DFT results

When monoclinic Ga₂In₄P₃SbAs₂ in Cm is calculated with PBEsol+D3(BJ), the calculated band gap is 0.0 eV.

When a monoclinic cobalt diarsenide(010) slab (8.7 Å film) is calculated with r2SCAN+rVV10 (remark: doubtful: it includes the strain energy of another functional's geometry), the surface energy is 1.6 J/m^2.

We ran DFT (PBE) on a nanosheet of tin disulfide and found that its length of lattice vector a is 3.699 Å, its mean NN distance is 2.598 Å, its thickness d from the bottommost to the topmost atom is 2.957 Å and its average distance from S to its 3 nearest neighbors is 2.598 Å.

We ran DFT (PBEsol) on a sheet of FeIBr and found that its net spin moment is 1.3 μ_B/atom.

When As substituting for Se (next to 3 Hf) in HfZrSe2Te2 in P3m1 (1 in 8) is calculated with r2SCAN meta-GGA (remark: doubtful: it includes the strain energy of another functional's geometry), the ΔE_sub is 1.8 eV.

When a neutral interstitial hydrogen atom in D024 Pd₃Th (32-atom cell, Pd-rich) is calculated with DFT (PBEsol), the formation enthalpy is 0.1 eV.

When Nb substituting for Ti in Ti2CSn MAX phase in P63/mmc (under +1.6% of biaxial strain in the (0001) plane (on the ordered crystal's own axes), 1 in 16) is calculated with DFT (PBEsol), the mean density of states in a window of roughly ±0.4 eV centred on EF is 0.513 states/eV per atom.

We ran DFT (PBE) on tetragonal In₂Sc₃N₅ in I4/mmm (remark: doubtful: it includes the strain energy of another functional's geometry) and found that its enthalpy of formation is -1.0 eV atom⁻¹.

When tetragonal SnSiO₄ in I4₁md is calculated with SevenNet-l3i5 (machine-learned potential), the cell volume per atom is 10 A^3/atom.

When a monoclinic Sn₂Ge₄Se₃Te₃(010) slab in Cm (6.3 Å film) is calculated with r2SCAN meta-GGA, the EA is 4.2 eV.

When a rhombohedral Pb₂SeTe(112̄0) slab in R3̄m (8.9 Å film) is calculated with DFT (PBEsol), the EA is 3.9 eV.

Measurements on Co (P63/mmc) find a saturation moment per atom of 1.715 μB (single crystal, Magnetic balance from -183 degC up). When orthorhombic cobalt in Cmcm is calculated with DFT-LDA, the net spin moment is 1.6 μ_B/atom.

We ran DFT (PBE) on a rhombohedral InKS₂(112̄0) slab in R3̄m (3.9 Å film) and found that its ionization potential (IP) is 5.3 eV.

When an orthorhombic Al₂CuCo(010) slab in Pmc2₁ (5.1 Å film) is calculated with DFT (PBE), the mean NN distance is 2.434 Å, the film thickness measured between the outermost atomic centers is 3.905 Å and the min. internuclear distance is 2.412 Å.

When a nanosheet of trigonal germanium diselenide in P3̄m1 (2 layers) is calculated with PBE+D3(BJ), the cleavage energy Ecl is 0.4 J/m^2.

When a neutral In vacancy in Y2InN3 in Immm (30-atom cell) is calculated with DFT (PBE), the average displacement of first-nearest-neighbor atoms away from the defect site is 0.165 Å and the largest atomic shift in the host crystal is 0.197 Å.

We ran DFT (PBEsol) on a B20 ruthenium monosilicide(001) slab (4.7 Å film) and found that its work function Φ is 4.7 eV.

We ran DFT (PBEsol) on a rhombohedral GdRbS₂(112̄0) slab in R3̄m (4.1 Å film) and found that its EA is 2.8 eV.

When a (0001)-oriented film of alumina (about 9 Å thick, with In for the outermost Al) is calculated with AM05, the calculated direct band gap is 2.268 eV.

When a neutral silicon monovacancy in hexagonal TaTiSi₂ in P6̄m2 (36-atom cell) is calculated with DFT (PBEsol), the mean density of states in a window of roughly ±0.4 eV centred on EF is 0.583 states/eV per atom.

Experiment gives YAsO4 (I41/amd) a = 7.046, c = 6.289 Å (single crystal, single-crystal X-ray diffraction). We ran DFT (PBEsol) on chernovite (yttrium arsenate) and found that its length of lattice vector a is 7.082 Å and its c-axis length is 6.304 Å.

We ran PBE+D3(BJ) on WReS4 in Cm and found that its average interlayer spacing is 6.034 Å.

We ran DFT (PBEsol) on a cubic osmium diselenide(001) slab in Pa3̄ (8.9 Å film) and found that its ionization potential (IP) is 4.8 eV.

As measured, HfTiO4 (orthorhombic, Pbcn) has an optical gap of 3.42 eV (film, annealed, indirect allowed transition, XPS Hf:Ti 0.38:0.62, optical absorption). We ran DFT (PBE) on a monoclinic hafnium titanate(010) slab in P2₁/m (3.8 Å film) and found that its calculated band gap is 4.2 eV.

We ran r2SCAN meta-GGA on a nanosheet of titanium diselenide and found that its length of lattice vector a is 3.557 Å and its thickness d from the bottommost to the topmost atom is 3.043 Å.

When Pb substituting for Bi (site 1 of 2) in a sheet of Bi2InSbTe6 (1 in 4) is calculated with HSE03, the calculated energy separation between the highest filled and lowest empty states is 0.000 eV.

When the (111) surface of Cu in Fm-3m (4.2 Å film) is calculated with DFT (PBE), the mean density of states in a window of roughly ±0.2 eV centred on EF is 0.350 states/eV per atom.

When monoclinic Sn₂MgGeO₄ in Pm is calculated with PBEsol0, the calculated band gap is 2.4 eV.

When In substituting for Si (5-fold site) in LaPt2Si2 in Cmme (1 in 12) is calculated with DFT (PBEsol), the length of lattice vector a is 6.077 Å, the cell parameter along the b axis is 6.170 Å, the c-axis length is 9.772 Å, the mean distance between the dopant and its 5 nearest neighbours is 2.707 Å and the ΔV_atom/V_atom is 2.387 %.

When a trigonal AlGa₂P₂Sb(112̄0) slab in P3m1 (6.1 Å film) is calculated with PW91 (remark: doubtful: it includes the strain energy of another functional's geometry), the surface energy is 0.6 J/m^2.

We ran r2SCAN+D3(BJ) on a sheet of MgCl2 and found that its ionization potential (IP) is 8.6 eV.

We ran DFT (PBEsol) on a neutral tellurium monovacancy (site 6 of 6) in trigonal MnMgTe₂ in P3m1 (36-atom cell, from the pure elements) and found that its formation enthalpy is 3.6 eV.